DFT results

Crystal; Space group; Theory; E_g^PBE0 [eV]; observed
LiBO2; P21/c; PBE0; 8.21; optical gap 7.56 eV (vacuum-UV transmission cutoff)
La2MgZrO6; R-3; PBE0; 6.81; -
hexagonal LaCl3; -; PBE0; 6.52; band gap 7.0 eV
LiAlCl4; I-4; PBE0; 7.85; -
ScOF; Pca21; PBE0; 7.14; -
ZnNiC4N4; P4_2/mcm; PBE0; 6.06; -
NaInGe2O6; C2/c; PBE0; 5.10; -
LaB2N3; Cm; PBE0; 3.58; -
Ca2(O2)F2; P-3m1; PBE0; 6.28; -
CsIn(CO3)2; C2/c; PBE0; 6.29; -
NaIO3; Pnma; PBE0; 5.86; -
AlRbSi2O6; Cc; PBE0; 7.33; -
SrRa2Cl6; I4/mmm; PBE0; 7.13; -
CaB2N2H10; C2; PBE0; 5.93; -
BaCN2; I4/mcm; PBE0; 4.55; -